Crystal, Space group, Case, Method, Remark, Result, observed
TmPd15In4, P4/mmm, -, r²SCAN, -, formation enthalpy -0.57 eV per atom, -
Nb3Te4, P63/m, -, GGA-PBEsol, -, cell volume per atom 25.3 Å³/atom, volume = 25.69 Å³/atom (diffraction)
elpasolite Cs2NaSmF6, -, -, r²SCAN, -, self-trapped hole (STH) level above E_v 4.75 eV; self-trapping energy E_ST of a hole 1.83 eV; hole hopping activation energy E_a 0.20 eV, -
Fe4Ga, I4/m, -, r²SCAN, -, crystallographic density D_x 8.00 g/cm^3; energy above the convex hull of competing phases 69 meV atom⁻¹; energy of cohesion 4.33 eV per atom; density of states at the Fermi level 0.62 per eV per atom, -
La3Sc, Pm-3m, -, r²SCAN+rVV10, -, shear modulus G 20 GPa; elastic modulus 50 GPa, -
Y2NbCo2, Immm, -, r²SCAN, -, formation enthalpy -0.04 eV per atom, -
AgHg2BS4, Pmn21, -, HSE, -, cell volume per atom 20.9 Å³/atom, -
Nd2Sn2O7, P21/c, -, HSE, 4f levels left out, calculated min. direct gap 3.92 eV, "Nd2Sn2O7 (pyrochlore, Fd-3m): band gap = 3.5 eV"
KGdPdO3, C2/m, -, r²SCAN, -, bulk elastic modulus 86 GPa, -
Ti6NbRh5(011), Immm, -, r²SCAN, -, vacuum work function 3.59 eV, -
Fe2AsS3, Pm, -, r²SCAN, -, crystallographic density D_x 5.51 g/cm^3; energy above the convex hull of competing phases 45 meV atom⁻¹; energy of cohesion 3.92 eV per atom; density of states at the Fermi level 0.07 per eV per atom, -
CaNb2O6, Pbcn, -, "derived from HSE06, and from the study of self-trapping (r²SCAN, with the carrier's self-interaction removed), with any spin-orbit correction", -, calculated self-trapped electron level above the VBM (any SOC correction included in the gap) 3.85 eV, -
NbCoB3, Cmcm, -, r²SCAN, -, formation enthalpy -0.56 eV per atom, -
Ba3Ti2O7, I4/mmm, -, r²SCAN, -, magnetic moment 0.00 μB per atom, -
Fe2CoB2, Cmmm, elements: metals, r²SCAN, -, formation energy E_f of the most favorable swap defect between two different elements 0.09 eV, -
TlPrTe4(001), P4/nbm, -, r²SCAN, 4f levels left out, ionization energy 3.66 eV, -